| Formula | Space group | Case | Theory | Volume [Å³/atom] | expt. |
|---|---|---|---|---|---|
| GaAl$_{5}$As$_{6}$ | Pmm2, #25 | biaxially strained by -1.5% in the (001) plane | GFN1-xTB (tight binding) | 22 | - |
| KScZr$_{2}$O$_{6}$ | P4/mmm, #123 | - | r²SCAN | 13 | - |
| TaCo$_{2}$ | I4/mmm, #139 | at a pressure of 9 GPa | GGA-PBEsol | 12 | TaCo2 (Fd-3m) at ambient pressure: volume 12.59 Å³/atom (diffraction) |
| In$_{2}$NP | P$\bar{4}$m2, #115 | - | r2SCAN+rVV10 | 20 | - |